formula; space group; system; method; remark; top zone-centre optical mode [1/cm]; experiment
Al1 N3 W1; Ama2, orthorhombic; -; r²SCAN; without LO-TO splitting; 1180; -
ZrNb2TaS8; P3m1; -; r2SCAN+D3(BJ); without LO-TO splitting; 399; -
BAl3Sb4; R3m; -; GGA-PBEsol; without LO-TO splitting; 543; -
Au1 In1 Ni2; P4/mmm, tetragonal; -; r²SCAN; without LO-TO splitting; 222; -
Ag1 Au1 Br6; R-3, rhombohedral; -; r²SCAN; without LO-TO splitting; 204; -
Cu1 Ge1 Hg1 Na1 S1 Se3; P1, triclinic; -; r²SCAN; without LO-TO splitting; 353; -
Ba3SrAg4S6; Cm; on the lattice of Ba3SrAg4Se6; HSE; without LO-TO splitting; 234; -
2H-TaS2; -; +3% biaxial strain in the (0001) plane; r2SCAN+D3(BJ); without LO-TO splitting; 399; unstrained TaS2 (2H, P63/mmc): highest zone-centre phonon 400 cm⁻¹ (Raman spectroscopy)
Li1 Nb1 Os1 Si1; F-43m, cubic; -; DFT-LDA; without LO-TO splitting; 457; -
K3 Mo1 Na1 O8 W1; P3m1, trigonal; +0.5% uniaxial strain along [11-20]; GGA-PBEsol; without LO-TO splitting; 941; -
Ga1 Pd1 Pt1 Ti1; F-43m, cubic; -; MACE-MPA-0 (machine-learned potential); without LO-TO splitting; 174; -
Rb2 Sn1 Te4 Zn1; I-42m, tetragonal; -; PBE0; without LO-TO splitting; 205; -